Computed values

Within PBEsol+SOC, L10 IrMn (+0.75% uniaxial strain along [001]) is found to have an electronic DOS in a window of about ±0.4 eV centered on the Fermi energy of 1.092 states/eV per atom, a largest local magnetic moment (spin contribution) of 2.574 μ_B and a maximum absolute site-resolved orbital moment m_orb of 0.084 μ_B.
tetragonal CdZn2S3 [No. 119] (+0.75% biaxial strain in the (001) plane) was studied in LDA, where its orientationally averaged effective hole mass (harmonic average) equals 0.317 m_e, its E_strain equals 0.569 meV/atom and its avg. in-plane stress (+ = tension) equals 0.591 GPa.
Within MACE-MPA-0 (machine-learned potential), CuPt-type InAlP2 (+2% uniaxial strain along [0001]) is found to have an E_strain of 3.814 meV/atom and an axial stress under uniaxial loading (tensile positive) of 2.597 GPa.
Within GGA-PBEsol, PtCu3 [R-3m] (on the lattice of PtNi3) is found to have an electronic DOS in a window of about ±0.2 eV centered on the Fermi energy of 0.325 states/eV per atom and an average band velocity magnitude at E_F of 8.794 10⁵ m/s.
Within LDA, orthorhombic SnSe (stannous selenide) [No. 42] (at 2 GPa) (remark: without LO-TO splitting) is found to have a top zone-centre optical mode of 160 cm⁻¹.
tetragonal LaCoAl6 [No. 123] was studied in HSE06 (remark: doubtful: it includes the strain energy of another functional's geometry), where its E_form equals -0.38 eV/atom.
Within PET-OMAD-S (machine-learned potential), tetragonal RbBr2 [No. 139] is found to have an average volume per atom of 38.6 Å^3/atom.
tetragonal CuInTe2 (copper indium ditelluride) [No. 122] (-3% uniaxial strain along [100]) was studied in SCAN+rVV10, where its E_strain equals 3.213 meV/atom and its axial stress under uniaxial loading (tensile positive) equals -1.013 GPa.
Within rSCAN, tetragonal YNi2GeP [No. 107] is found to have a calculated energy gap of 0.00 eV.
rhombohedral MgHgO2 [No. 166] (+2% uniaxial strain along [1-100]) was studied in HSE06, where its unit-cell parameter a equals 3.261 Å, its c-axis lattice parameter equals 18.04 Å, its ρ_calc equals 7.805 g/cm^3, its ⟨d_NN⟩ equals 2.017 Å, its minimum distance from Mg to its nearest neighbors equals 2.122 Å and its longest Mg–neighbour distance in the first coordination sphere equals 2.154 Å.
Within MACE-MPA-0+D3(BJ) (machine-learned potential), orthorhombic InSbSe3 [No. 36] (-3% uniaxial strain along [100]) is found to have an E_strain of 4.392 meV/atom and an axial stress under uniaxial loading (tensile positive) of -1.834 GPa.
rhombohedral ZnAlAsS [No. 160] (+3% biaxial strain in the (10-10) plane) was studied in GGA-PBEsol (remark: doubtful), where its static k value equals 11.3.
Within GGA-PBEsol, tetragonal Ag2ZnPbS4 [No. 121] (at 3 GPa) is found to have an average volume per atom of 22.0 Å^3/atom.
monoclinic Ba6S5Te [No. 12] was studied in GGA-PBEsol, where its E_form equals -2.07 eV/atom.
monoclinic Ta6O [No. 12] was studied in HSE06, where its minimum optical phonon frequency ω_min at the Γ point (imaginary modes negative) equals 103.2 cm⁻¹.
trigonal In2AlP2Sb [No. 156] (on the lattice of In2AlP2As) was studied in B1WC, where its calculated energy gap equals 1.38 eV.
Within GGA-PBEsol, rhombohedral RbRuO3 [No. 166] is found to have an E_form of -1.27 eV/atom.
Within mBEEF, tetragonal PtAl4Ga [No. 123] is found to have an E_form of -0.56 eV/atom.
rhombohedral Sn7STe6 [No. 166] was studied in HSE06 (remark: doubtful: the gap is so narrow that the bands may be crossed or inverted), where its calculated energy gap equals 0.12 eV.
tetragonal YRu2GeSi [No. 107] (+3% biaxial strain in the (001) plane) was studied in r²SCAN, where its average volume per atom equals 17.7 Å^3/atom.
antiperovskite Mg3NSb was studied in LAK, where its average volume per atom equals 16.4 Å^3/atom.
In the lab, HfSi (Pnma) shows a volume of 16.97 Å³/atom (diffraction). FeB-type hafnium monosilicide was studied in GGA-PBEsol, where its average volume per atom equals 16.7 Å^3/atom.
Within HISS, rhombohedral KNaBa2Br6 [No. 146] (+1.5% biaxial strain in the (0001) plane) is found to have a calculated direct band gap of 6.081 eV.
In3P2As [P-4m2] was studied in HSE12, where its calculated energy gap equals 1.28 eV.